chalcopyrite copper gallium telluride by DFT (PBE) -> mass density 5.698 g/cm3, average nearest-neighbor distance 2.618 Å, unit-cell edge length a 6.100 Å, unit-cell parameter c 12.17 Å, average Te-site bond length (4 nearest neighbors) 2.640 Å [experiment: density = 5.99 g/cm³ (chalcopyrite), a = 6 Å (chalcopyrite, 300 K)]
BN in F-43m, -1.2% uniaxial strain along [110] by MACE-MPA-0+D3(BJ) (machine-learned potential) -> energy relative to the unstrained structure 1.837 meV per atom, uniaxial stress (+ tensile, − compressive) -8.360 GPa
MnSiN₂ (manganese silicon nitride) in Pna2₁, (010)-plane biaxial strain: -0.5% by PET-OMat-S (machine-learned potential) -> mean atomic volume 11 Å³/atom [experiment: unstrained MnSiN2 (Pna21): volume = 10.83 Å³/atom (diffraction)]
ordered SrZr₀.₅Ti₀.₅O₃ in P4/mmm by DFT (PBEsol) -> lowest optical phonon frequency at Γ (imaginary shown as negative) -211.8 cm⁻¹
ordered Mn₃Ge₀.₅Si₀.₅ in P4/mmm by DFT-LDA (remark: not the ground state; doubtful: it includes the strain energy of another functional's geometry) -> E_form -0.1 eV per atom
orthorhombic GeS in Pnma, -1% uniaxial strain along [001] by rev-vdW-DF2 -> unit-cell edge length a 10.58 Å, lattice parameter b 3.701 Å, unit-cell parameter c 4.234 Å, mass density 4.195 g/cm3, average nearest-neighbor distance 2.458 Å, shortest Ge nearest-neighbour distance 2.458 Å [experiment: GeS (orthorhombic layered, Pnma): a = 10.494, b = 3.642, c = 4.305 Å (single crystal, 300 K, single-crystal XRD, on the paper's own axes); unstrained GeS (Pnma): density = 4.24 g/cm³ (single crystal, 298 K)]
PbSe in Cmcm, +1.2% uniaxial strain along [100] by DFT-LDA -> calculated energy gap 0.7 eV [experiment: unstrained PbSe (cubic, Fm-3m): band gap = 0.28 eV]
MgZn5Se3Te3 in P3m1, +3.38% shear strain between [11-20] and [0001] by PBE+U -> calculated energy gap 0.8 eV
ordered Ga₀.₅Al₀.₅N in Pm, (010)-plane biaxial strain: -1.2% by HSE06@PBE -> calculated energy gap 4.4 eV
PtCoB2 in P21/m by PW91 -> DOS near E_F (about ±0.2 eV) 0.510 states/eV per atom
ordered SnS₀.₂₅Se₀.₇₅ in Imma, lattice parameters set to Pb₄SSe₃ values by DFT (PBEsol) -> average nearest-neighbor distance 2.980 Å, average Sn-site bond length (6 nearest neighbors) 3.017 Å
Ga2Ta3 in P4/mbm by DFT (PBEsol) -> DOS near E_F (about ±0.2 eV) 0.309 states/eV per atom
In4GaAlN6 in Cm, -3.6% uniaxial strain along [100], other dimensions held by HSE06@PBE -> calculated min. direct gap 1.680 eV
Cd3HgS4 in P3m1, -1% uniaxial strain along [11-20] by r2SCAN meta-GGA -> average strain perpendicular to the loading direction 0.364 %
Hf₃Ta₂WN₆ in P-6, +3.6% uniaxial deformation along [1-100] by DFT (PBE) -> unit-cell parameter c 5.897 Å, mass density 13.31 g/cm3, average nearest-neighbor distance 2.145 Å, shortest Ta nearest-neighbour distance 2.174 Å, distance from tantalum to the furthest atom in its first coordination sphere 2.217 Å, average strain perpendicular to the loading direction -0.879 %
GeSi₂ in C2/m, (001) in-plane biaxial strain of +3%, no out-of-plane cell relaxation by DFT (PBEsol) -> energy relative to the unstrained structure 22.87 meV per atom, average in-plane stress (tensile positive) 5.473 GPa